r2SCAN+rVV10 predicts that Hf$_{2}$SSe$_{3}$ in P$\bar{1}$, No. 2 has a lowest Γ-point phonon frequency excluding acoustic modes (imaginary reported as negative) of 53.93 cm^-1.

r2SCAN+rVV10 predicts that Ta$_{2}$MoCu$_{6}$Al$_{3}$ in Cmmm, No. 65 has a ΔH$_{f}$ of -0.11 eV atom⁻¹.

DFT-HSE06 gives CaWO4 in I41/a an atomic volume of 13.2 Å³ per atom. In experiments on it, the volume is 13.03 Å³/atom (diffraction).

PBEsol+U gives Mg$_{2}$Zn$_{3}$S$_{3}$Te$_{2}$ in R3m, No. 160 a hole effective mass (harmonic mean over directions) of 0.321 mₑ.

r2SCAN+rVV10 predicts that SrCa2Ni3Si6 in C2/m has a density of electronic states g(E) within roughly 0.4 eV on either side of the Fermi level of 0.320 states/eV per atom and a mixing enthalpy with respect to R$\bar{3}$m SrNiSi$_{2}$ and R$\bar{3}$m CaNiSi$_{2}$ of 5.558 meV per atom.

PBEsol+D3 gives Al$_{3}$As$_{2}$P in Imm2, No. 44 a computed lowest direct band-gap energy E$_{dir}$ of 1.458 eV.

QSGW gives AgSbF6 in R-3 a computed VBM–CBM gap of 7.12 eV.

WC predicts that Rb$_{2}$CdCl$_{2}$Br$_{2}$ in I4/mmm, No. 139 (remark: doubtful) has a hole effective mass (harmonic mean over directions) of 2.063 mₑ.

r2SCAN+rVV10 predicts that AlFBrI in R3m, No. 160 has a computed lowest direct band-gap energy E$_{dir}$ of 1.806 eV.

MACE-MPA-0 (machine-learned potential) predicts that Hf3ZrCN3 in P4/mmm has a G$_{VRH}$ of 155.2 GPa, a Young's modulus E in the Hill approximation of 391.6 GPa, a c$_{11}$ of 474.2 GPa, a c$_{12}$ of 183.1 GPa, a c$_{13}$ of 154.5 GPa and a c$_{33}$ of 528.2 GPa.

MACE-MPA-0 (machine-learned potential) gives Mg$_{2}$ZrIn$_{5}$ in C222, No. 21 a ΔH$_{f}$ of -0.09 eV atom⁻¹.

PET-MAD-S 1.6 (machine-learned potential) predicts that 6H-SiC in P63mc (+1% biaxial strain in the (10-10) plane) has an atomic volume of 10.5 Å³ per atom. When unstrained SiC (6-layer polytype, P63mc) is measured, the volume is 10.36 Å³/atom (diffraction).